Calculated properties

Crystal	Symmetry	System	measured	Method	Average volume per atom [Å^3/atom]
ordered Tl2S0.5Se0.5	C2/m	-	-	r²SCAN+rVV10	30.7
L12 Co3Ti	Pm-3m	-1.5% biaxial strain in the (110) plane	unstrained Co3Ti (Pm-3m): volume = 11.80 Å³/atom (diffraction)	PET-OMat-S (machine-learned potential)	11.2